formula  symmetry  case  theory  result  observed
FeCoNi2  P-3m1  -  EAM (force field)  volume per atom 11.1 Å³ per atom  -
Cr2Se3 (chromium(III) selenide)  R-3  +2.25% uniaxial strain along [0001], other dimensions held  PBEsol  near-Fermi-level density of states (DOS, window half-width ≈ 0.2 eV) 0.153 states/eV per atom; max. atomic spin moment ms 2.564 Bohr magnetons; energy relative to the unstrained structure 2.352 meV per atom; σ (uniaxial, tension positive) 1.893 GPa  unstrained Cr2Se3 (R-3): ordered moment 2.6 μB (for Cr, 6.5 K, quoted from the magnetic structure study of Adachi et al.)